{"formula": "Ag2Pd3Sb", "sg": "No. 10", "xc": "HISS", "theoretical electronic band gap [eV]": 0.00}
{"formula": "C3Hf4N3Y2", "sg": "No. 10", "xc": "DFT-PBEsol", "theoretical electronic band gap [eV]": 0.00}
{"formula": "HgS2Se2TeZn4", "sg": "No. 6", "xc": "PBE0", "theoretical electronic band gap [eV]": 0.77}
{"formula": "PdNi3", "sg": "C2/m", "case": "(010) surface, 3.9 Å film", "xc": "DFT (LDA)", "theoretical electronic band gap [eV]": 0.00}
{"formula": "AgPd3Te", "sg": "No. 11", "xc": "WC", "theoretical electronic band gap [eV]": 0.00}
{"formula": "SnS2 (tin disulfide)", "sg": "No. 122", "case": "(110) surface, slab thickness = 10.1 Å", "expt.": "bulk SnS2 (P-3m1): band gap = 2.34 eV (indirect absorption edge at 5-300 K)", "xc": "DFT-HSE06", "theoretical electronic band gap [eV]": 2.73}
{"formula": "CCoZr", "sg": "No. 189", "case": "(10-10) surface, slab thickness = 10.3 Å", "xc": "DFT-HSE06", "theoretical electronic band gap [eV]": 0.00}
{"formula": "NiPt3O8", "sg": "P-3m1", "xc": "HSE12", "theoretical electronic band gap [eV]": 2.46}
{"formula": "Nb8Ta", "case": "(100) film, roughly 10 Å in thickness, outermost Nb sites occupied by Cr", "xc": "DFT-r2SCAN", "theoretical electronic band gap [eV]": 0.00}
{"formula": "CuPt2Sc4Zn", "case": "(11-20) film, ~9 Å thick ({110} of the parent cubic lattice)", "xc": "WC", "theoretical electronic band gap [eV]": 0.00}
{"formula": "AsBi2S2", "sg": "No. 12", "case": "(010) surface, slab thickness = 6.1 Å", "xc": "DFT-HSE06", "theoretical electronic band gap [eV]": 1.03}
{"formula": "ScO (scandium monoxide)", "sg": "No. 166", "case": "(11-20) surface, slab thickness = 6.6 Å", "xc": "DFT-PBEsol", "theoretical electronic band gap [eV]": 0.00}
{"formula": "Ga5La4Y", "sg": "No. 123", "case": "(110) surface, slab thickness = 10.3 Å", "xc": "DFT-HSE06", "theoretical electronic band gap [eV]": 0.00}
{"formula": "NiCuSn2", "sg": "P-3m1", "case": "(10-10) surface, 13.9 Å film", "xc": "DFT-HSE06", "theoretical electronic band gap [eV]": 0.00}
{"formula": "Co3Fe2Mn", "sg": "No. 123", "case": "(101) surface, slab thickness = 10.7 Å", "xc": "DFT-HSE06", "theoretical electronic band gap [eV]": 0.00}
{"formula": "BaBiCdF", "case": "(100) film, thickness: approx. 9 Å, indexing: ordered cell", "xc": "DFT-r2SCAN", "theoretical electronic band gap [eV]": 0.70}